ZrCuLa3S7 (P6_3, hexagonal), biaxially strained by +2.4% in the (10-10) plane
functional: HISS
calculated band gap: 3.20 eV

chalcopyrite zinc germanium diarsenide, +0.8% [100] uniaxial strain
functional: r2SCAN0
calculated band gap: 1.77 eV
experimental value: unstrained ZnGeAs2 (chalcopyrite, I-42d): band gap 1.15 eV (300 K)

Ag3Rb2KO6 (C2/m, monoclinic), C2/m ordering, 67% unlike pairs
functional: MACE-MPA-0 (machine-learned potential)
ΔH_f: -0.76 eV atom⁻¹

Al4Cu2Ni (Cmmm, orthorhombic)
functional: DFT-HSE06
calculated band gap: 0.00 eV

AlGa2Ag3SeS5 (P1, triclinic)
functional: DFT-PBEsol
calculated band gap: 1.11 eV

PbMgSSe (P-6m2, hexagonal), biaxially strained by -0.8% in the (0001) plane
functional: SCAN
average volume per atom: 23.0 Å^3/atom

ilmenite-type MnGeO3 (R-3), -0.5% biaxial strain in the (0001) plane
functional: DFT-r2SCAN
average volume per atom: 10.4 Å^3/atom
experimental value: unstrained MnGeO3 (Pbca): volume 12.07 Å³/atom (diffraction)

MoBaSbO6 (P-31c, trigonal)
functional: DFT-PBEsol
electronic density of states near the Fermi level (within about 0.4 eV): 0.248 states/eV per atom

ordered Ba0.25Ca0.75O (Pm-3m, cubic)
functional: SCAN+rVV10
calculated band gap: 2.67 eV

NiYGeSi (Cmcm, orthorhombic)
functional: DFT-r2SCAN
electronic density of states near the Fermi level (within about 0.2 eV): 0.338 states/eV per atom

SnNa2Te3 (Cmc2_1, orthorhombic)
functional: PET-MAD-S 1.6 (machine-learned potential)
average volume per atom: 39.0 Å^3/atom

VMoS4 (R3m, rhombohedral)
functional: r2SCAN+D3(BJ)
remark: doubtful: it includes the strain energy of another functional's geometry
ΔH_f: -1.08 eV atom⁻¹

CuVTi (Cmmm, orthorhombic), constrained to the HfTiCu lattice
functional: PET-OMat-S (machine-learned potential)
bulk modulus K: 53 GPa

Ru3CrLa2P4 (P-4m2, tetragonal)
functional: DFT-PBEsol
net spin moment: 0.24 μB per atom

AlAg3F8 (C222, orthorhombic), +1% [100] uniaxial strain
functional: r2SCAN-L
electronic density of states near the Fermi level (within about 0.4 eV): 0.516 states/eV per atom

NaBaHgBi (F-43m)
functional: DFT-HSE06
average volume per atom: 33.9 Å^3/atom